{"formula": "TiSiN2O", "sg": "Cc", "case": "(010) surface, 5.8 Å film", "xc": "DFT-HSE06", "calculated smallest direct gap [eV]": 3.146}
{"formula": "VNiSi", "sg": "F-43m", "case": "(110)-oriented surface, 3.8 Å film", "xc": "DFT-PBEsol", "mean distance to the nearest neighbour [Å]": 2.244, "distance between the film's outermost nuclei [Å]": 1.956, "shortest distance between two atoms [Å]": 2.202}
{"formula": "Cs3ScV2O8", "sg": "P-3m1", "case": "neutral Va_Cs (12-fold site), 28-atom cell", "xc": "AM05", "net spin moment of the cell [μB]": 1, "largest spin moment on one atom [μB]": 0.080}
{"formula": "FeCu4Al5", "sg": "P4/mmm", "case": "(101)-oriented surface, 5.7 Å film", "xc": "DFT-PBEsol", "remark": "doubtful", "work function [eV]": 4.29}
{"formula": "TiAl2", "sg": "I41/amd", "xc": "DFT-PBE", "density of states within about 0.4 eV of the Fermi level [states/eV per atom]": 0.446}
{"formula": "fergusonite LaNbO4", "case": "(010)-oriented surface, 5.7 Å film", "xc": "HSE06@PBE", "remark": "doubtful", "calculated band gap [eV]": 6.77, "measured": "bulk LaNbO4 (monoclinic fergusonite, C2/c): band gap = 4.35 eV (powder, UV-vis diffuse reflectance)"}
{"formula": "vacancy-ordered double perovskite Cs2SnCl6", "sg": "Fm-3m", "xc": "DFT-PBEsol", "formation energy [eV/atom]": -1.59}
{"formula": "L12 Fe3Ni", "sg": "Pm-3m", "case": "(111) surface, 8.0 Å film", "xc": "PET-OMat-S (machine-learned potential)", "surface energy [J/m2]": 2.24}